{"formula": "K₅TlBr₆", "sg": "C2/m, No. 12", "xc": "r2SCAN+rVV10", "average volume per atom [Å³/atom]": 35.2}
{"formula": "Sc2RuGa3", "sg": "P63/mmc", "xc": "DFT (r2SCAN)", "average volume per atom [Å³/atom]": 16.6}
{"formula": "KCdCo₂Cl₈", "sg": "P-1, No. 2", "xc": "r2SCAN+U+rVV10", "average volume per atom [Å³/atom]": 25.0}
{"formula": "Y₂Zn₁₆Ga", "sg": "R3m, No. 160", "xc": "DFT (r2SCAN)", "average volume per atom [Å³/atom]": 15.5}
{"formula": "Tl2FeF5", "sg": "P4/mmm", "xc": "r2SCAN+U", "average volume per atom [Å³/atom]": 19.0}
{"formula": "Co₃InSn₅", "sg": "P6/mmm, No. 191", "xc": "DFT (r2SCAN)", "average volume per atom [Å³/atom]": 20.6}
{"formula": "Ra(OH)Br", "sg": "Pnma, No. 62", "xc": "DFT (r2SCAN)", "average volume per atom [Å³/atom]": 23.6}
{"formula": "Ag₁₂Ga₆Sn", "sg": "R-3, No. 148", "xc": "DFT (r2SCAN)", "average volume per atom [Å³/atom]": 17.4}
{"formula": "K₂PbZn₂S₄", "sg": "C2/m, No. 12", "xc": "r2SCAN+rVV10", "average volume per atom [Å³/atom]": 24.5}
{"formula": "La3Co4Al2", "sg": "C2/m", "xc": "DFT (r2SCAN)", "average volume per atom [Å³/atom]": 20.5}
{"formula": "IrPdAl₂", "sg": "P4/mmm, No. 123", "xc": "DFT (r2SCAN)", "average volume per atom [Å³/atom]": 13.8}
{"formula": "K₄Np₃PuSe₈", "sg": "R-3m, No. 166", "xc": "r2SCAN+rVV10", "average volume per atom [Å³/atom]": 30.2}
{"formula": "Zr₄CoP", "sg": "P4/mcc, No. 124", "xc": "DFT (r2SCAN)", "average volume per atom [Å³/atom]": 18.6}
{"formula": "Ag₁₂Au₆Al", "sg": "R-3, No. 148", "xc": "DFT (r2SCAN)", "average volume per atom [Å³/atom]": 17.8}
{"formula": "Sc₇Ir₂Se₂", "sg": "Imm2, No. 44", "xc": "DFT (r2SCAN)", "average volume per atom [Å³/atom]": 20.3}
{"formula": "Cu₆ZnGa", "sg": "P-6m2, No. 187", "xc": "DFT (r2SCAN)", "average volume per atom [Å³/atom]": 12.0}
{"formula": "TlRhUSe₃", "sg": "Cmcm, No. 63", "xc": "r2SCAN+rVV10", "average volume per atom [Å³/atom]": 24.6}
{"formula": "Sc3MgNi2", "sg": "P4/mmm", "xc": "DFT (r2SCAN)", "average volume per atom [Å³/atom]": 18.4}
{"formula": "Na₂In₂GeS₆", "sg": "Cc, No. 9", "xc": "r2SCAN+rVV10", "average volume per atom [Å³/atom]": 25.0, "measured": "volume = 25.07 Å³/atom (293 K, diffraction)"}
{"formula": "Ca₂Ni₃Si₂", "sg": "Pmma, No. 51", "xc": "DFT (r2SCAN)", "average volume per atom [Å³/atom]": 17.2}
{"formula": "NaGdAs2O7", "sg": "C2", "xc": "DFT (r2SCAN)", "average volume per atom [Å³/atom]": 14.8}
{"formula": "MgAu₃In", "sg": "Cm, No. 8", "xc": "DFT (r2SCAN)", "average volume per atom [Å³/atom]": 18.4}
{"formula": "RbPtPaTe₃", "sg": "Cmcm, No. 63", "xc": "r2SCAN+rVV10", "average volume per atom [Å³/atom]": 31.7}
{"formula": "Ti₂MoGe", "sg": "P4/mmm, No. 123", "xc": "DFT (r2SCAN)", "average volume per atom [Å³/atom]": 15.6}